Simulation summary

KInCl4 [I-4]
functional: DSH
computed smallest direct gap: 7.373 eV

trigonal magnesium orthotitanate [P$\bar{3}$m1, no. 164]
functional: r2SCAN meta-GGA
static dielectric constant: 9.5
experimental value: Mg2TiO4 (spinel, Fd-3m): static permittivity = 14 (293 K, at 1 MHz)

ZnPtF6 [R-3], with the lattice vectors of PtHgF6
functional: DFT (PBEsol)
static dielectric constant: 6.5

monoclinic ordered In$_{0.5}$Ga$_{0.5}$S$_{0.5}$Te$_{0.5}$ [Pm, no. 6], (001) biaxial strain, ε = +2%
functional: DFT-LDA
volume: 26.0 Å³/atom

PdAu2Zn [P4mm]
functional: DFT (PBEsol)
density of states within about 0.2 eV of the Fermi level: 0.292 states/eV per atom
mean Fermi velocity: 9.345 10⁵ m/s
shear modulus (Hill average): 34.00 GPa
Young's modulus (Hill average): 95.54 GPa
elastic constant C11: 211.8 GPa
elastic constant C12: 136.0 GPa

orthorhombic Nb$_4$TaW [Cmmm, no. 65]
functional: r2SCAN meta-GGA
remark: without LO-TO splitting
highest zone-center phonon: 214 cm-1

monoclinic ordered La$_2$GaSi$_{1.5}$Ge$_{1.5}$ [C2, no. 5]
functional: PET-OMAD-S (machine-learned potential)
volume: 22.1 Å³/atom

NaAlP2Se3S3 [P1]
functional: HSE06+D3
volume: 22.9 Å³/atom

tetragonal Pd$_2$TiZn [I4/mmm, no. 139]
functional: DFT (PBEsol)
remark: doubtful: it relaxed to a cell whose proportions differ from the given one's by over 8%
volume: 14.3 Å³/atom

Pb3Sn3Se2S4 [P1]
functional: rVV10
formation energy: -0.55 eV/atom

LaCuSe2 [Pmma], on the lattice of LaCuS2
functional: DFT (PBEsol)
lowest optical phonon at the zone centre (negative if imaginary): -40.78 cm⁻¹

wurtzite boron phosphide, (11$\bar{2}$0) biaxial strain, ε = +2.25%
functional: WC
volume: 12.3 Å³/atom
experimental value: unstrained BP (F-43m): volume = 11.68 Å³/atom (diffraction)

trigonal ordered Hf$_{0.8}$Zr$_{0.2}$S$_{1.2}$Se$_{0.8}$ [P3m1, no. 156]
functional: PBEsol+SOC
hole mass (harmonic mean over directions): 0.267 m_e

monoclinic ordered SrTe$_{0.4}$S$_{0.4}$Se$_{0.2}$ [C2/m, no. 12]
functional: SevenNet-0 (machine-learned potential)
bulk modulus: 38 GPa

orthorhombic Hf$_3$NbPd$_8$ [Immm, no. 71]
functional: BEEF-vdW
density of states within about 0.4 eV of the Fermi level: 0.547 states/eV per atom

monoclinic magnesium niobate [C2/m, no. 12], at the lattice parameters of MgV$_2$O$_6$
functional: HSE06+BSE
binding energy of the lowest direct exciton: 1.716 eV
energy of the lowest bright exciton: 3.926 eV
refractive index at 589 nm with excitons: 2.036

cubic CaF$_8$Hg$_3$ [Pm$\bar{3}$m, no. 221]
functional: HSE06 hybrid DFT
remark: doubtful: it includes the strain energy of another functional's geometry
energy of mixing from CaF2 and HgF2 in the Fm-3m structure: 0.163 meV/atom

monoclinic Ge$_2$S$_4$SbScSe [Cm, no. 8]
functional: r2SCAN meta-GGA
formation energy: -0.73 eV/atom

MgCdGe2P3As [P1]
functional: r2SCAN meta-GGA
hole mass (harmonic mean over directions): 0.250 m_e
highest zone-centre vibration of the computed cell: 378.9 cm⁻¹
energy of mixing from Cd2Ge2P3As and Mg2Ge2P3As in the C2 structure: -1.746 meV/atom

tetragonal zinc tantalate [P4$_2$/mnm, no. 136]
functional: r2SCAN meta-GGA
volume: 11.5 Å³/atom
experimental value: ZnTa2O6 (Pbcn): volume = 11.32 Å³/atom (diffraction)

Mg2STe [P3m1], at 2 GPa
functional: DFT (PBEsol)
remark: without LO-TO splitting
highest zone-center phonon: 364 cm-1

trigonal ordered Hf$_{0.2}$Zr$_{0.8}$S$_{0.6}$Se$_{1.4}$ [P3m1, no. 156], +2% [11$\bar{2}$0] uniaxial strain
functional: rVV10
volume: 25.4 Å³/atom

hexagonal NV$_3$ [P6$_3$22, no. 182]
functional: HSE06 hybrid DFT
formation energy: -0.76 eV/atom

cubic OSc$_3$Sn [Pm$\bar{3}$m, no. 221]
functional: PET-OMAD-S (machine-learned potential)
bulk modulus: 101 GPa